## Ru2Si3 (Pbcn)
optB86b-vdW results
atomic volume: 13.9 Å3/atom
measured: volume = 13.45 Å³/atom (diffraction)

## Pb7Bi4Se13 (C2/m)
r2SCAN+rVV10 results
atomic volume: 29.1 Å3/atom
measured: volume = 28.43 Å³/atom (100 K, diffraction)

## B33 ZrNi
PET-OMat (a learned potential that was trained on PBE), at its own relaxed structure and not DFT's results
atomic volume: 16.7 Å3/atom
measured: volume = 16.65 Å³/atom (diffraction)

## hcp Tb (P63/mmc)
RPBE results
remark: 4f moments left out
spin magnetic moment of Tb: 0.00 Bohr magnetons
measured: ordered moment = 9.5 μB (hcp, for Tb, neutron diffraction)

## scheelite-type PbWO4 (I41/a), on the r2SCAN structure
r2SCAN with independent particles and HSE06's gap results
high-frequency relative permittivity: 4.69
measured: electronic permittivity = 4.3 (single crystal, in the basal plane, 293 K, infrared reflectivity oscillator fit)

## cubic Sc2O3 (Ia-3)
AM05 results
elastic modulus C33: 277 GPa
elastic modulus C44: 88.2 GPa
elastic modulus C66: 88.2 GPa

## calcite-type FeCO3
r2SCAN+U results
spin magnetic moment of Fe: 3.50 Bohr magnetons
measured: ordered moment = 5 μB (calcite type, for Fe, neutron diffraction)

## orthorhombic SrPbO3, geometry: r2SCAN
QSGW results
computed minimum direct band gap: 2.28 eV
measured: band gap = 1.76 eV (optical)

## Nb5Ga3 (I4/mcm)
RPBE results
atomic volume: 17.3 Å3/atom
measured: volume = 16.78 Å³/atom (diffraction)

## Cs2CdGe3S8 (P212121)
DFT-PBEsol results
atomic volume: 28.6 Å3/atom
measured: volume = 28.32 Å³/atom (293 K, diffraction)

## lanthanum orthoferrite (LaFeO3)
HSE06+D3 results
lattice parameter a: 5.530 Å
lattice parameter b: 7.784 Å
lattice parameter c: 5.499 Å
measured: a = 3.92 Å (perovskite, on the paper's own axes)

## Zr2Ag (I4/mmm)
RPBE results
atomic volume: 22.1 Å3/atom
measured: volume = 21.08 Å³/atom (diffraction)

## O'3-NaNiO2
DFT-r2SCAN results
cohesive energy (Ec): 4.26 eV/atom

## DyCuGe (P63mc)
r2SCANh results
lattice parameter a: 4.216 Å
lattice parameter c: 7.284 Å
measured: a = 4.231, c = 7.179 Å (polycrystal, 300 K, powder XRD)

## Ir3Ge7-type Mo3Sb7
optB86b-vdW results
lattice parameter a: 9.616 Å
measured: a = 9.569 Å (cubic Ir3Ge7-type, 300 K, powder X-ray diffraction)

## IrS2 (Pnma)
SCAN results
formation enthalpy: -0.52 eV/atom
measured: formation enthalpy = -138 kJ/mol